DFT results

| Formula | Space group | System | Functional | Remark | Result | measured |
|---|---|---|---|---|---|---|
| SiGe | #225 | - | PET-OMAD-S (machine-learned potential) | - | average volume per atom 17.3 Å³/atom | - |
| ZnSnI4Br2 | - | 2D slab | PBE | - | ionization potential (IP) 6.29 eV | - |
| Na2ZnSiO4 | #7 | - | mBJ | - | calculated band gap E_g 6.06 eV | - |
| Ge2Si3 | P-1 | As substituting for Ge (next to 2 Ge and 2 Si), 1 in 16 | r2SCAN | - | a 3.895 Å; b 5.536 Å; lattice parameter c 10.33 Å; ⟨d_NN⟩ (dopant site, 4-fold coordination) 2.465 Å; volume change per atom -0.208 % | - |
| BiSb3Se2Te4 | Cm | - | MACE-MPA-0 (machine-learned potential) | - | E_form -0.22 eV atom⁻¹ | - |
| (1 1 1)-oriented Ge surface | - | H-terminated 13.3 Å slab | r2SCAN | - | conduction band minimum below the vacuum level 4.10 eV | - |
| Cd2AsP3 | #5 | neutral Cu interstitial defect (Cu(i)), periodic cell with 24 atoms | PBEsol | - | greatest distance moved by any host atom 2.596 Å | - |
| TaSiC2 | #156 | Sb dopant on a Ta site (Sb(Ta)) (site 1 of 2), 1 out of 8 | PBE | - | density of electronic states g(E) within roughly 0.4 eV on either side of the Fermi level 0.309 states/eV per atom | - |
| MgScPtSi | P63mc | - | MACE-MPA-0 (machine-learned potential) | - | average volume per atom 17.5 Å³/atom | - |
| MgMnTi2O6 | #146 | neutral antisite Ti on the Mn sublattice (Ti(Mn)), periodic cell with 40 atoms | PBE | - | average outward displacement of the defect's nearest neighbors -0.089 Å; greatest distance moved by any host atom 0.112 Å | - |
| TaSe2 | - | 2D slab | PBEsol | - | work function 5.47 eV | - |
| Se | #152 | - | HSE06 | - | calculated band gap E_g 1.11 eV | band gap 1.8 eV (hexagonal selenium, quoted experimental value) |
| Al2AsSb | #1 | neutral antisite Sb on the Al sublattice (Sb(Al)) (site 2 of 6), vs. pure elements, 24 atoms/cell | PBE | doubtful | energy of formation 1.84 eV | - |
| KTaO3 | #148 | - | MACE-MPA-0+D3(BJ) (machine-learned potential) | - | E_form -2.83 eV atom⁻¹ | KTaO3 (perovskite, Pm-3m): formation enthalpy -1408 kJ/mol (powder, calorimetry) |
| (11-20)-oriented TiCrC2 surface | #166 | 8.8 Å thin film | PBEsol | doubtful | density of electronic states g(E) within roughly 0.2 eV on either side of the Fermi level 0.461 states/eV per atom | - |
| Ga5AlP6 | #156 | - | PBE | - | calculated widest gap in the density of states around E_F 1.360 eV; calculated energy gap between occupied and unoccupied states 1.360 eV | - |